Calculated properties

formula & space group & system & functional & remark & result & measured \\
\hline
GaAlNP & P3m1 & +1.2% uniaxial strain along [11-20] & PBEsol & - & average volume per atom 15.5 Å³/atom & - \\
Fe2LaBaO6 & Fm-3m, no. 225 & under uniaxial strain of -3% in the [111] direction, other dimensions fixed & PBEsol & - & net magnetization 0.63 Bohr magnetons per atom & - \\
ZrAsBr & - & isolated sheet, +1.2% in-plane uniaxial strain perpendicular to the shortest lattice vector & LDA & doubtful & ionization potential (IP) 5.32 eV & - \\
ordered Bi2Se0.5Te2.5 & R-3m, no. 166 & - & optB88-vdW & - & heat of formation -0.26 eV/atom & - \\
Ba2PSbO6 & Fm-3m, no. 225 & - & PBEsol & - & average volume per atom 13.1 Å³/atom & - \\
trigonal Te & P3221 & +1.6% uniaxial strain along [1-100] & revPBE & - & average volume per atom 37.1 Å³/atom & unstrained Te (P3121): volume 33.94 Å³/atom (diffraction) \\
MnCdS2 & Cm, no. 8 & keeping the CdZnS2 lattice & PBE & - & net magnetization 1.25 Bohr magnetons per atom & - \\
ScYTe2 & R-3m, no. 166 & - & SevenNet-0 (machine-learned potential) & - & frequency of the lowest Γ-point optical mode (negative values denote imaginary frequencies) 92.92 cm-1 & - \\